Calculations on a neutral vacancy on the La sublattice (site 2 of 2) in La₂HfZrO₇ (lanthanum hafnium zirconium oxide) (space group Imma, No. 74) (44-atom cell) with r2SCAN+D3(BJ)-ATM yield a calculated largest spacing between adjacent energy levels near the Fermi level of 4.484 eV and a calculated E_gap (HOMO-LUMO) of 0.000 eV. Calculations on I on the Cl site in Hg₃AsS₄Cl (space group P6₃mc, No. 186) (1 in 4) with hybrid DFT (HSE06) yield a calculated largest spacing between adjacent energy levels near the Fermi level of 2.545 eV and a calculated E_gap (HOMO-LUMO) of 2.545 eV. In experiments on Hg3AsS4Cl (P63mc), the optical gap is 2.41 eV (taken as an indirect gap, at room temperature, from a Tauc plot of absorption, on a single crystal). With hybrid DFT (HSE06), we obtain for a neutral Sb vacancy (next to 4 Ga) in GaAlSb2 (space group P-4m2) (48-atom cell) a calculated largest spacing between adjacent energy levels near the Fermi level of 0.349 eV and a calculated E_gap (HOMO-LUMO) of 0.000 eV. Calculations on Sb on the Te site (4-fold site) in Cs₂Te₃ (cesium telluride) (space group Immm, No. 71) (1 in 21) with hybrid DFT (HSE06) (remark: doubtful: the cells may differ in a second way, such as a distortion that only some of them made, so their differences needn't come from the stated change) yield a calculated largest spacing between adjacent energy levels near the Fermi level of 0.922 eV and a calculated E_gap (HOMO-LUMO) of 0.922 eV. Calculations on SrCu₂GeS₄ (space group P3₂21, No. 154) with mBEEF yield a calculated largest spacing between adjacent energy levels near the Fermi level of 1.599 eV and a calculated E_gap (HOMO-LUMO) of 1.599 eV. When SrCu2GeS4 (trigonal) is measured, the band gap is 2.8 eV. With DFT (r2SCAN), we obtain for In on the Zn site in BaZn₂O₃ (barium zinc oxide) (space group Immm, No. 71) (25% In) a calculated largest spacing between adjacent energy levels near the Fermi level of 1.431 eV and a calculated E_gap (HOMO-LUMO) of 0.000 eV. With hybrid DFT (HSE06), we obtain for P substituting for Si in Ge11Si (space group Pm) (1 in 4) a calculated largest spacing between adjacent energy levels near the Fermi level of 0.695 eV and a calculated E_gap (HOMO-LUMO) of 0.000 eV. Calculations on a neutral Ge-on-Si antisite in Ge₂Si (space group C222₁, No. 20) (24-atom cell) with PBE0 yield a calculated largest spacing between adjacent energy levels near the Fermi level of 1.789 eV and a calculated E_gap (HOMO-LUMO) of 1.789 eV. Calculations on Ag on the Cu site in stannite Cu₂HgSnTe₄ (1 in 8) with r2SCAN0+SOC yield a calculated largest spacing between adjacent energy levels near the Fermi level of 1.000 eV and a calculated E_gap (HOMO-LUMO) of 1.000 eV. Calculations on Eu on the Gd site in pyrochlore gadolinium titanate (1 in 8) with hybrid DFT (HSE06) (remark: doubtful) yield a calculated largest spacing between adjacent energy levels near the Fermi level of 3.272 eV. In the lab, undoped Gd2Ti2O7 (cubic pyrochlore, Fd-3m) shows a band gap of 3.5 eV. With optB86b-vdW, we obtain for Be on the Al site (next to 2 As and 2 P) in ordered In₀.₂₅Al₀.₇₅P₀.₅As₀.₅ (space group P-4m2, No. 115) (1 in 12) a calculated largest spacing between adjacent energy levels near the Fermi level of 1.165 eV and a calculated E_gap (HOMO-LUMO) of 0.000 eV. With r2SCAN+D3(BJ)-ATM, we obtain for Ir on the Si site in 2H-silicon carbide (space group P6₃mc, No. 186) (2.78% Ir) (remark: doubtful) a calculated largest spacing between adjacent energy levels near the Fermi level of 1.034 eV. As measured, undoped SiC (2H, P63mc) has a band gap of 3.33 eV (indirect). With hybrid DFT (HSE06), we obtain for Ag on the Mg site (site 1 of 2) in clinopyroxene magnesium metagermanate (1 in 8) (remark: doubtful) a calculated largest spacing between adjacent energy levels near the Fermi level of 1.823 eV. In experiments on undoped MgGeO3 (Pbca), the optical gap is 5.68 eV (polycrystal, 295 K, diffuse reflectance). With hybrid DFT (HSE06), we obtain for chalcopyrite silver aluminium sulfide a calculated largest spacing between adjacent energy levels near the Fermi level of 3.193 eV and a calculated E_gap (HOMO-LUMO) of 3.193 eV. In experiments on it, the band gap is 3.13 eV (single crystal, room-temperature gap). Calculations on HfSeH₂ (space group R3m, No. 160) with DD-PBE0 yield a calculated largest spacing between adjacent energy levels near the Fermi level of 0.921 eV and a calculated E_gap (HOMO-LUMO) of 0.921 eV. With HISS, we obtain for Ga on the Hg site in beta-mercury tetraborate (1 in 4) a calculated largest spacing between adjacent energy levels near the Fermi level of 3.596 eV, a calculated E_gap (HOMO-LUMO) of 2.027 eV, a net spin magnetization integrated over the cell of 1 μB and a maximum local spin moment of 0.265 μB. Calculations on ordered In₀.₂₅Ga₀.₂₅Al₀.₅N (space group I-42m, No. 121) with DD-r2SCANH yield a calculated largest spacing between adjacent energy levels near the Fermi level of 3.747 eV and a calculated E_gap (HOMO-LUMO) of 3.747 eV. With hybrid DFT (HSE06), we obtain for a neutral Sr interstitial in B1 strontium sulfide (32-atom cell) a calculated largest spacing between adjacent energy levels near the Fermi level of 3.404 eV and a calculated E_gap (HOMO-LUMO) of 0.000 eV. Experimentally, undoped SrS (Fm-3m) has a band gap of 4.1 eV. Calculations on Se on the Cl site (site 1 of 2) in CuGaCl₂I₂ (space group P1, No. 1) (1 in 12) with hybrid DFT (HSE06) yield a calculated largest spacing between adjacent energy levels near the Fermi level of 2.086 eV, a calculated E_gap (HOMO-LUMO) of 1.409 eV, a net spin magnetization integrated over the cell of 1 μB and a maximum local spin moment of 0.384 μB. Calculations on N on the O site in CaOF (space group C2/m, No. 12) (12.5% N) with r2SCAN+D3(BJ) (remark: doubtful) yield a calculated largest spacing between adjacent energy levels near the Fermi level of 1.725 eV. With hybrid DFT (HSE06), we obtain for SnGa2O4 (space group Ama2) a calculated largest spacing between adjacent energy levels near the Fermi level of 4.169 eV and a calculated E_gap (HOMO-LUMO) of 4.169 eV. With DD-r2SCANH, we obtain for Cd on the La site in lanthanum(III) tungstate (La₂W₃O₁₂) (space group C2/c, No. 15) (1 in 4) (remark: doubtful) a calculated largest spacing between adjacent energy levels near the Fermi level of 3.938 eV. With DSH, we obtain for Cd on the Sr site in strontium orthostannate (Sr₂SnO₄) (space group P4₂/ncm, No. 138) (1 in 8) a calculated largest spacing between adjacent energy levels near the Fermi level of 5.245 eV and a calculated E_gap (HOMO-LUMO) of 5.245 eV. Experiment gives undoped Sr2SnO4 (Cmce) an optical gap of 4.6 eV (roughly, at an unstated temperature, by optical absorption). Calculations on Pb on the Y site in yttrium orthoaluminate (YAlO₃) (space group Pnma, No. 62) (1 in 8) with optB88-vdW yield a calculated largest spacing between adjacent energy levels near the Fermi level of 4.172 eV and a calculated E_gap (HOMO-LUMO) of 0.063 eV.